{"compound": "rhombohedral Al₂O₃", "space_group": "R3m, rhombohedral", "system": "+1.5% biaxial strain in the (0001) plane", "method": "r2SCAN", "unit-cell parameter a [Å]": 3.047, "cell parameter along the c axis [Å]": 17.19, "ρ [g/cm3]": 3.674, "mean nearest-neighbour distance [Å]": 1.873, "d_min(Al–first shell) [Å]": 1.760, "maximum first-shell bond length around aluminum [Å]": 2.003, "experimental value": "unstrained Al2O3 (sapphire, R-3c): density = 3.98 g/cm³ (293 K)"}
{"compound": "hexagonal AlB₂", "space_group": "P6/mmm, hexagonal", "method": "PET-OMAD-S (machine-learned potential)", "elastic constant C44 [GPa]": 26.81, "highest phonon frequency at q = 0 for the cell used in the calculation [1/cm]": 952.5, "Poisson's ratio (Hill)": 0.262}
{"compound": "monoclinic MgCd₂HgSSe₃", "space_group": "Pm, monoclinic", "method": "HSE06", "ρ [g/cm3]": 5.422, "mean nearest-neighbour distance [Å]": 2.571, "unit-cell parameter a [Å]": 7.367, "cell parameter along the b axis [Å]": 4.281, "cell parameter along the c axis [Å]": 7.393, "conventional-cell β [degrees]": 109.3}
{"compound": "tetragonal KMnSe₂", "space_group": "I-4m2, tetragonal", "method": "HISS", "remark": "doubtful: it relaxed to a cell whose proportions differ from the given one's by over 8%; without LO-TO splitting", "maximum zone-center phonon frequency (no LO-TO splitting) [1/cm]": 221}
{"compound": "Co3Si2", "space_group": "R-3m", "method": "MACE-MPA-0 (machine-learned potential)", "average volume per atom [Å³/atom]": 12.0}
{"compound": "tetragonal BeGeN₂", "space_group": "I-42d, tetragonal", "system": "+1.6% biaxial strain in the (001) plane", "method": "HSE06", "calculated band gap [eV]": 4.34, "experimental value": "unstrained BeGeN2 (Pmc21): band gap = 4.9 eV (powder, diffuse reflectance)"}
{"compound": "monoclinic Pd₅Sn", "space_group": "C2/m, monoclinic", "system": "+1.5% biaxial strain in the (010) plane", "method": "r2SCAN", "average volume per atom [Å³/atom]": 15.7}
{"compound": "tetragonal LaY", "space_group": "P4/mmm, tetragonal", "method": "LDA", "remark": "doubtful: the cell and its end members may not have kept one structure", "mixing energy relative to La and Y in the Fm-3m structure [meV per atom]": 14.10}